Simulation summary

With PET-OMat-S (machine-learned potential), we obtain for orthorhombic Si₃Ge₅ (Pmm2, orthorhombic) ((100)-plane biaxial strain: +0.75%) a cell volume per atom of 22.6 Å^3/atom.
With PBEsol, we obtain for orthorhombic MnNbSi₂ (Pmn2₁, orthorhombic) a total magnetic moment per atom of 0.29 μ_B/atom.
With r2SCAN+D3(BJ), we obtain for trigonal selenium (P3₁21, trigonal) (uniaxial strain ∥ [0001]: +0.5%) (remark: doubtful: it relaxed to a cell whose proportions differ from the given one's by over 8%) a cell volume per atom of 27.1 Å^3/atom. Experiment gives unstrained Se (P3121) a volume of 27.26 Å³/atom (diffraction).
Calculations on orthorhombic Sn₄InCuAu₂ (Pmn2₁, orthorhombic) with PET-MAD-S 1.6 (machine-learned potential) (remark: without LO-TO splitting) yield a highest-frequency Γ mode without LO–TO splitting of 194 cm-1.
With PBEsol, we obtain for trigonal Al₆CoRu₃ (P3m1, trigonal) a lattice parameter a of 4.128 Å, a c lattice constant of 10.03 Å, a D_calc of 5.879 g cm⁻³, an average nearest-neighbor distance ⟨d_NN⟩ of 2.471 Å, a distance from ruthenium to the closest atom in its first coordination shell of 2.462 Å and a distance from ruthenium to the furthest atom in its first coordination sphere of 2.841 Å.
With PBEsol, we obtain for TiMo4Cr3N8 (P3m1) a cell volume per atom of 9.1 Å^3/atom.
With PBEsol, we obtain for HfSi (Cmmm) a lowest optical phonon frequency at Γ (imaginary shown as negative) of 99.16 cm-1.
Calculations on hexagonal yttrium disilicide ((0001)-plane biaxial strain: +2%) with PBEsol yield a calculated bandgap of 0.00 eV. In experiments on unstrained YSi2 (phase not stated), the band gap is 0 eV (metallic, no gap).
With MACE-MPA-0 (machine-learned potential), we obtain for rhombohedral VZrH₄ (R3̄m, rhombohedral) a B_0 of 143 GPa.
Calculations on cubic STO ((001)-plane biaxial strain: +0.5%) with PBE yield a lowest optical phonon frequency at Γ (imaginary shown as negative) of -158.9 cm-1 and an average high-frequency dielectric constant of 6.351. When unstrained SrTiO3 (Pm-3m) is measured, the electronic permittivity is 6.2 (square of refractive index).
Calculations on MnPt2Pd9 (P-3m1) with r2SCAN yield a largest local spin magnetic moment μ_spin of 4.189 μB.
With revPBE, we obtain for orthorhombic NiPd (Pmmn, orthorhombic) (spin polarisation off) (remark: doubtful: it includes the strain energy of another functional's geometry) a total energy relative to the FM-initialised calculation of 110.4 meV per Ni atom.
With r2SCAN, we obtain for monoclinic SiGe₅N₈ (Pm, monoclinic) (remark: doubtful: it includes the strain energy of another functional's geometry) a formation energy per atom of -0.35 eV/atom.
With PBEsol, we obtain for orthorhombic Pb₂AsTaO₆ (Amm2, orthorhombic) (uniaxial strain ∥ [001]: +2%) a lattice parameter a of 8.117 Å, a b of 5.773 Å, a c lattice constant of 6.318 Å, a D_calc of 8.596 g cm⁻³, an average nearest-neighbor distance ⟨d_NN⟩ of 1.956 Å and a distance from arsenic to the closest atom in its first coordination shell of 1.793 Å.
With HSE06, we obtain for orthorhombic thallium metavanadate (Pbcm, orthorhombic) a calculated minimum direct band gap of 4.016 eV.
With PBEsol, we obtain for Sc6CoTe2 (P-62m) (-0.5% uniaxial strain along [0001]) a lattice parameter a of 7.662 Å, a c lattice constant of 3.678 Å, a D_calc of 5.185 g cm⁻³, an average nearest-neighbor distance ⟨d_NN⟩ of 2.806 Å, a distance from cobalt to the closest atom in its first coordination shell of 2.577 Å and a distance from cobalt to the furthest atom in its first coordination sphere of 2.577 Å. In the lab, unstrained Sc6CoTe2 (P-62m) shows a = 7.718 Å (polycrystal, 295 K, powder X-ray diffraction).
With rev-vdW-DF2, we obtain for h-boron nitride ((0001)-plane biaxial strain: -0.5%) a strain energy of 1.640 meV per atom and an avg. in-plane stress (+ = tension) of -5.551 GPa.
With PBEsol, we obtain for monoclinic lanthanum scandate (P2₁/m, monoclinic) a total (electronic + ionic) dielectric constant of 15.4. Experimentally, LaScO3 (Pnma) has a static permittivity of 30 (298 K).
Calculations on beta-dipotassium carbonate with PBE+D3 (remark: doubtful) yield a harmonic mean of the directional hole effective masses of 3.940 mₑ.
With r2SCAN, we obtain for cubic cesium arsenide (Fm3̄m, cubic) a D_calc of 4.540 g cm⁻³, an average nearest-neighbor distance ⟨d_NN⟩ of 3.832 Å, a lattice parameter a of 8.849 Å and a mean bond length between the As site and its 8 nearest neighbours of 3.832 Å.
Calculations on β-RuNb with PBEsol yield a cell volume per atom of 15.4 Å^3/atom. Experiment gives it a volume of 16.14 Å³/atom (diffraction).
Calculations on orthorhombic Ti₃ZrO₈ (C222, orthorhombic) (uniaxial strain ∥ [010]: +1.5%) with PBE yield an electron band mass of 0.71 mₑ.
Calculations on rhombohedral HZO (R3̄m, rhombohedral) with r2SCANh yield a calculated bandgap of 4.86 eV.
Calculations on monoclinic Ga₃As₂Sb (Cm, monoclinic) (under uniaxial strain of +1.6% in the [001] direction, other dimensions fixed) with PBE yield an average nearest-neighbor distance ⟨d_NN⟩ of 2.539 Å, a distance from gallium to the closest atom in its first coordination shell of 2.484 Å and a distance from gallium to the furthest atom in its first coordination sphere of 2.689 Å.